Computed values

1. SnClI in Pnma: hybrid DFT (HSE06) theoretical min. direct gap 3.158 eV
2. NbCr2C2 in R-3m, ε_[1-100] = +1.5%, uniaxial: DFT (r2SCAN) a-axis lattice constant 3.003 Å, D_calc 6.941 g/cm3, mean ε_trans -0.375 %
3. ordered Ta3ZnGa0.5Al1.5 in C2: SevenNet-0 (machine-learned potential) formation energy from the elements -0.17 eV per atom
4. MgInZr8Ag2 in I4/mmm: DFT (r2SCAN) volume 22.0 Å^3/atom
5. Ti2Pt in I4/mmm: hybrid DFT (HSE06) formation energy from the elements -0.79 eV per atom
6. β-molybdenum monoboride, biaxially strained by -0.8% in the (001) plane: DFT (r2SCAN) a-axis lattice constant 3.121 Å, length of lattice vector b 8.429 Å, cell length c 3.100 Å, D_calc 8.696 g/cm3, mean nearest-neighbor separation 2.082 Å, minimum distance from B to its nearest neighbors 1.851 Å; vs observed: MoB (Cmcm): a = 3.142, b = 8.496, c = 3.072 Å (on the paper's own axes); unstrained MoB (β, Cmcm): density 8.4 g/cm³
7. CaMg3O4 in Cmmm: HSE06+BSE n(589 nm) with excitonic effects 1.852
8. CoAl2 in Fm-3m: DFT-LDA elastic stiffness c44 50.47 GPa, ν (Hill average) 0.316, v_L (polycrystal) 6.808 km s⁻¹, polycrystalline transverse sound velocity 3.533 km s⁻¹, elastic Debye temperature θ_D 486.1 K
9. RbZnSbCl6 in P312: DFT (PBEsol) theoretical min. direct gap 3.395 eV
10. Mg5CdS2Se4 in P1: DFT (PBEsol) (remark: without LO-TO splitting) highest optical phonon frequency at Γ 330 1/cm
11. Sr4SbTe2Cl in I4/mmm: r2SCAN+D4 volume 36.1 Å^3/atom
12. ordered ZrRhAs0.5P0.5 in P-4m2: DFT (PBEsol) compression modulus 169 GPa
13. Sr2CuIn3 in Cm, cell parameters taken from Sr2AuIn3: DFT (PBEsol) electron-phonon mass enhancement parameter λ 0.477, electron mean free path λ (300 K) 4.872 nm
14. ordered GaAs0.5Sb0.5 in Pmn21: PET-MAD-S 1.6 (machine-learned potential) average lattice thermal conductivity at 300 K 21.51 W/mK, isotopically pure lattice thermal conductivity κ_pure at 300 K, averaged over x, y and z 21.92 W/mK
15. L10 MnPd, under uniaxial strain of +3% in the [001] direction, other dimensions fixed: DFT-LDA theoretical band gap E_g 0.00 eV
16. BaHgSe2 in Amm2: DFT (PBEsol) compression modulus 35 GPa